Simulation summary

When 2H-MoTe2 (+1% (0001) biaxial strain) is calculated with rev-vdW-DF2, the elastic strain energy is 2.198 meV/atom and the ⟨σ_∥⟩ (tension positive) is 1.451 GPa. We ran PET-OMat-S (machine-learned potential) on TaCrN2 (P3m1) and found that its enthalpy of formation is -0.7 eV per atom. When Ti3Ta3Al2C4 (P-3m1) is calculated with LAK (remark: doubtful: it includes the strain energy of another functional's geometry), the enthalpy of formation is -0.8 eV per atom. When Ta2Nb2Si3Ge (Pm, #6) is calculated with TPSS, the DOS within ~0.2 eV of E_F is 0.393 states/eV per atom. When CoRu2O4 (Fd-3m, #227) is calculated with PET-OMat-S (machine-learned potential), the bulk elastic modulus is 169 GPa. When NbTiGe2 (Pmmm, #47) is calculated with PBE, the enthalpy of formation is -0.3 eV per atom. We ran PBEsol on Cu2CdSnO4 (P-3m1) and found that its cell length a is 3.411 angstrom, its lattice parameter c is 11.49 angstrom, its volumetric mass density is 6.055 g/cc, its avg. NN distance r_NN is 1.900 angstrom, its minimum first-shell coordination distance d_min of Cd is 2.269 angstrom and its largest Cd–ligand distance in the first coordination shell is 2.269 angstrom. We ran r2SCAN+rVV10 on TiSiC2 (P3m1) and found that its directionally averaged hole effective mass (harmonic mean) is 0.386 mₑ. We ran r2SCAN on AlGa4P3As2 (R3m) (remark: doubtful: it includes the strain energy of another functional's geometry) and found that its enthalpy of formation is -0.5 eV per atom. When FeAlO3 (R-3, #148) is calculated with PBE, the volumetric mass density is 4.503 g/cc, the avg. NN distance r_NN is 1.905 angstrom, the cell length a is 4.957 angstrom, the lattice parameter c is 13.60 angstrom and the average Fe-site bond length (5 nearest neighbors) is 2.046 angstrom. When Zn2SSe (P-4m2, #115) is calculated with PBEsol, the V/N is 21 Å3/atom. When MnFeAs (P-62m) is calculated with PBE, the maximum spin magnetic moment on a single atom is 2.977 Bohr magnetons. Experiment gives MnFeAs (tetragonal, P4/nmm) an ordered moment of 3.6 μB (for Mn, 290 K). When PbZrO3 (Amm2) is calculated with HSE06@PBE, the calculated E_g^dir is 3.967 eV. When Sn2GeSi (R3m) is calculated with PBEsol, the DOS within ~0.2 eV of E_F is 0.190 states/eV per atom and the mean carrier speed at the Fermi energy is 4.737 10⁵ m/s. When In3GaSe2S2 (P3m1, #156) (+3% (0001) biaxial strain) is calculated with PBE+D3(BJ), the calculated E_g^dir is 0.345 eV. When Pb3STe2 (I4/mmm, #139) (I4/mmm configuration) is calculated with PET-OMat-S (machine-learned potential), the V/N is 33 Å3/atom. When PtSe (P63/mmc) is calculated with PBEsol (remark: doubtful), the mean carrier speed at the Fermi energy is 5.636 10⁵ m/s. We ran PBE on PdPb2 (I4/mcm, #140) and found that its DOS within ~0.2 eV of E_F is 0.514 states/eV per atom. We ran PBEsol on Li2F3 (R-3c, #167) and found that its enthalpy of formation is -2.2 eV per atom. We ran rigid-ion Morse (force field) on cubic perovskite BaTiO3 (+2.4% (001) biaxial strain) and found that its elastic strain energy is 8.907 meV/atom and its ⟨σ_∥⟩ (tension positive) is 4.490 GPa. When KAs4O6I (P6/mmm, #191) (+1% (0001) biaxial strain) is calculated with PBEsol, the V/N is 19 Å3/atom. Experimentally, unstrained KAs4O6I (P6/mmm) has a volume of 18.35 Å³/atom (diffraction). When HfTiIr2Si4 (Pm, #6) (-1% [010] uniaxial strain) is calculated with r2SCAN, the largest Hf–ligand distance in the first coordination shell is 2.985 angstrom and the average transverse strain is 0.312 %. We ran r2SCAN on W2MoN3 (Amm2, #38) (-1% (001) biaxial strain) and found that its V/N is 10 Å3/atom. When Be2CuH6 (C222) is calculated with PET-MAD-S 1.6 (machine-learned potential) (remark: without LO-TO splitting), the top zone-centre optical mode is 2217 cm^-1. We ran MACE-MPA-0 (machine-learned potential) on Mg3HgO4 (Cm, #8) (remark: without LO-TO splitting) and found that its top zone-centre optical mode is 574 cm^-1. When α-quartz SiO2 (P3_221, #154) (+3% [1-100] uniaxial strain, lateral dimensions fixed) is calculated with PET-OMAD-S (machine-learned potential), the elastic strain energy is 2.858 meV/atom and the axial stress under uniaxial loading (tensile positive) is 2.429 GPa. We ran r2SCAN on TlSrWNbO6 (F-43m) and found that its enthalpy of formation is -2.5 eV per atom. We ran r2SCAN on RuIr2NbO8 (Imm2) and found that its calculated band gap is 0.0 eV. We ran PBE+U on BaSr2Cr2O6 (I4/mmm, #139) and found that its enthalpy of formation is -2.7 eV per atom. When RuCoPtSi6 (Imm2, #44) is calculated with PBEsol (remark: doubtful: it includes the strain energy of another functional's geometry), the enthalpy of formation is -0.5 eV per atom. We ran HSE06@PBE on GaAlNP (Pmc2_1, #26) and found that its calculated E_g^dir is 1.104 eV. We ran PBEsol on Ga3As2Sb (I-4m2) and found that its bulk elastic modulus is 61 GPa.